First-principles data

Cs3Bi7O9Te3 in P6_3cm by r2SCAN -> ΔEf -1.12 eV per atom
Mn3Fe7B10 in Pccn by r2SCAN -> ΔEf -0.15 eV per atom
Mn4Ta2O9 in P-3c1 by r2SCAN+U -> ΔEf -2.62 eV per atom
Zr7SnO16 in P1 by HSE06 -> calculated band gap 5.01 eV
SrZnO2 in P3_121 by r2SCAN -> calculated density 5.06 g/cc, ΔE vs. competing phases 27 meV per atom, cohesive energy 4.53 eV per atom
UCo2Ge2 in I4/mmm by r2SCAN -> V/N 16.0 Å³/atom; vs experimental value: volume = 15.81 Å³/atom (diffraction)
VRu3 in P-3m1 by r2SCAN -> calculated density 10.84 g/cc, ΔE vs. competing phases 158 meV per atom, cohesive energy 5.93 eV per atom, electronic density of states at the Fermi level N(EF) 0.72 per eV per atom
Mg11Ga18S36 in P1 by r2SCAN -> calculated density 2.93 g/cc, ΔE vs. competing phases 51 meV per atom, cohesive energy 3.78 eV per atom
Mg18Ti6O23 in Pmmm by r2SCAN -> V/N 9.6 Å³/atom
NASICON Na4Zr2Si3O12, element: Na by r2SCAN -> binding energy of the most weakly bound Na atom 4.64 eV, extraction voltage of the most weakly bound Na atom 4.64 V, decrease in cell volume on removing the least strongly bound Na atom -0.9 Å^3, ΔM_tot of the cell on removal of one Na atom 0.93 μB, voltage for removal of the first Na atom 4.64 V
Li2Mg27Zn8Hf2O40 in P1 by r2SCAN -> calculated density 4.81 g/cc, ΔE vs. competing phases 94 meV per atom, cohesive energy 5.01 eV per atom
SrBi12Sc10HfO36 in P1 by r2SCANh -> ΔEf -2.51 eV per atom